Compound & Symmetry & System & experiment & Functional & Remark & Result \\
\hline
Cd4 S3 Se1 & P3m1 & - & - & r2SCAN & - & c$_{33}$ 89.80 GPa; c$_{44}$ 14.10 GPa; ν$_{VRH}$ 0.371; isotropic aggregate V$_P$ 4.011 km s⁻¹; shear sound speed (polycrystalline) 1.816 km s⁻¹; θ$_D$ from elastic constants 205.2 K \\
zirconium(IV) telluride & P$\bar{3}$m1 & +1% biaxial strain in the (0001) plane & - & PBE+D3(BJ) & - & out-of-plane strain normal to (0001) -0.475 % \\
Hf2 Se8 Ta1 Zr1 & P2/m & -1% uniaxial strain along [010] & - & r2SCAN+D3(BJ) & - & maximum distance from Ta to its first-shell neighbors 2.617 Å \\
Bi1 Sb3 Se2 Te4 & - & 2D sheet & - & HSE06 & - & EA 4.2 eV \\
O4 W1 Zr1 & Pc & - & - & RPBE & - & theoretical electronic band gap 0.0 eV \\
Ge1 Si1 & Imm2 & - & Si0.5Ge0.5 (alloy, amorphous): optical gap = 1.45 eV (film, hydrogenated a-Si,Ge:H, about 50 at.% Ge, glow discharge, Tauc plot) & GW (G0W0@PBE) & - & theoretical electronic band gap 1.0 eV \\
FeNbSe4 & Cm & +1% biaxial strain in the (100) plane & - & LDA & - & N(E$_F$) 0.361 states/eV per atom \\
L12 Pd$_3$Fe & - & - & ordered moment = 3 μB (for Fe, neutron diffraction) & r2SCAN & - & density of electronic states g(E) within roughly 0.2 eV on either side of the Fermi level 0.607 states/eV per atom; mean Fermi velocity ⟨v$_F$⟩ 3.644 10⁵ m/s; spin polarisation in the vicinity of the Fermi level -51.32 %; maximum spin magnetic moment on a single atom 3.515 Bohr magnetons \\
dihafnium nitride & P4$_2$/mnm & +2.4% biaxial strain in the (001) plane & - & PBEsol & - & average volume per atom 16 Å³ per atom \\
Ge1 Ni4 Si3 & R3 & - & - & PBE & - & density of electronic states g(E) within roughly 0.2 eV on either side of the Fermi level 0.358 states/eV per atom \\
Si1 Sn11 & Cm & - & - & rev-vdW-DF2 & - & density of electronic states g(E) within roughly 0.4 eV on either side of the Fermi level 0.119 states/eV per atom \\
Hf1 O8 Ti1 Zr2 & Immm & +1.6% biaxial strain in the (001) plane & - & mBJ & - & theoretical electronic band gap 3.5 eV \\
Al2 As1 P1 & R3m & -3% uniaxial strain along [0001] & - & PBEsol & - & lowest q = 0 optical phonon frequency ν$_{opt}$ (minus sign if imaginary) 80.17 1/cm; average ε$_∞$ 8.886 \\
Mo2 Se1 Te3 & Pm & - & - & SCAN & doubtful: it includes the strain energy of another functional's geometry & heat of formation -0.3 eV atom⁻¹ \\
Cs1 H6 K1 O6 Sn1 & R3 & +2% biaxial strain in the (0001) plane & - & GLLB-SC & - & conduction-band effective mass 0.52 m₀ \\
half-Heusler zirconium nickel stannide & - & -2% biaxial strain in the (001) plane & - & PBEsol & - & lowest q = 0 optical phonon frequency ν$_{opt}$ (minus sign if imaginary) 191.9 1/cm \\
Mg2 O6 Ti1 Zr1 & Pmm2 & - & - & PW91 & doubtful: it includes the strain energy of another functional's geometry & heat of formation -2.9 eV atom⁻¹ \\
lanthanum yttriate & R$\bar{3}$c & at 2 GPa & - & r2SCAN & - & average volume per atom 15 Å³ per atom \\
Au4 Sb1 Sn1 & R3 & at 6 GPa & - & LAK & - & theoretical electronic band gap 0.0 eV \\
Al1 In3 N4 & P$\bar{4}$3m & - & - & PBEsol & - & conduction-band effective mass 0.07 m₀ \\
Cu1 Ir1 & P$\bar{6}$m2 & - & - & LDA & - & density of electronic states g(E) within roughly 0.2 eV on either side of the Fermi level 1.199 states/eV per atom; mean Fermi velocity ⟨v$_F$⟩ 3.098 10⁵ m/s \\
sodium orthophosphate & I$\bar{4}$2m & - & - & LDA & - & lowest q = 0 optical phonon frequency ν$_{opt}$ (minus sign if imaginary) 119.1 1/cm \\
YScFe4 & F-43m & -1.5% biaxial strain in the (001) plane, other dimensions held & - & PBEsol & - & density of electronic states g(E) within roughly 0.2 eV on either side of the Fermi level 0.767 states/eV per atom; spin polarisation in the vicinity of the Fermi level 8.55 %; maximum spin magnetic moment on a single atom 1.551 Bohr magnetons; strain energy per atom 6.047 meV atom⁻¹; mean in-plane stress σ$_∥$ (positive = tensile) -4.871 GPa \\
Ge2SSe & - & sheet, +1% biaxial strain in its plane & - & PBEsol & - & strain energy per atom 1.254 meV atom⁻¹; avg. in-plane σ$_{2D}$ (tension > 0) 0.657 N/m \\